Calculated properties

LDA run on HfTa2ZrSi4 (space group Pmm2), +3% equibiaxial strain in (001), other strain components zero finished: calculated band-gap energy = 0.0 eV
rVV10 run on W2Mo2Te5SSe2 (space group Cm), -1.2% biaxial strain in the (100) plane (remark: doubtful) finished: effective mass of electrons = 0.52 mₑ
LDA run on Ti5Ge3 (space group P6_3/mcm) finished: N(E) within ~0.4 eV of EF = 0.738 states/eV per atom
LDA run on perovskite cesium calcium chloride, -1.5% (110) biaxial strain finished: frequency of the lowest Γ-point optical mode (negative values denote imaginary frequencies) = 45.68 1/cm
LDA run on GaAl (space group P-3m1), +3.6% (0001) biaxial strain finished: N(E) within ~0.2 eV of EF = 0.383 states/eV per atom
GGA-PBEsol run on Nb4VC2N3 (space group Cm) finished: N(E) within ~0.2 eV of EF = 0.467 states/eV per atom
GGA-PBEsol run on Au2PdAg (space group F-43m), with the lattice vectors of Au2NiAg finished: N(E) within ~0.2 eV of EF = 0.280 states/eV per atom, mean Fermi speed = 9.894 10⁵ m/s
GGA-PBEsol run on Rb6BiAs (space group P4/mmm), under 3 GPa pressure (remark: doubtful) finished: harmonic mean of the directional hole effective masses = 0.839 mₑ
GGA-PBEsol run on Li4MoCrO8 (space group Amm2), -2.4% axial strain along [010] at fixed cross-section finished: harmonic mean of the directional hole effective masses = 1.858 mₑ, strain-induced change in total energy = 2.319 meV atom⁻¹, applied uniaxial stress (σ > 0 for tension) = -2.330 GPa
WC run on Ag2NiSn (space group F-43m) finished: N(E) within ~0.2 eV of EF = 0.442 states/eV per atom, mean Fermi speed = 7.559 10⁵ m/s
WC run on KLiNb2O6 (space group R3) (remark: doubtful: it includes the strain energy of another functional's geometry) finished: formation energy from the elements = -2.6 eV/atom
SevenNet-l3i5 (machine-learned potential) run on FePt5 (space group P-3m1) finished: formation energy from the elements = 0.0 eV/atom
MACE-MPA-0+D3(BJ) (machine-learned potential) run on Ga2TeSe (space group R3m), -2.25% equibiaxial strain in (0001), other strain components zero finished: strain-induced change in total energy = 8.403 meV atom⁻¹, mean in-plane normal stress in the tension-positive convention = -2.321 GPa
GW (G₀W₀@LDA) run on LiCuO2 (space group C2/m), at 2.5 GPa finished: calculated minimum vertical band gap = 2.015 eV
PET-MAD-S 1.6+D3(BJ) (machine-learned potential) run on LaAlO3 (space group I4/mcm), +1% biaxial strain in the (001) plane finished: average volume per atom = 11 Å³/atom [expt.: unstrained LaAlO3 (Pm-3m): volume = 11.08 Å³/atom (diffraction)]
GFN1-xTB (tight binding) run on C, sheet, +4% uniaxial strain in its plane, at right angles to a shortest lattice vector, other dimensions held (remark: without LO-TO splitting) finished: top zone-centre optical mode = 1419 1/cm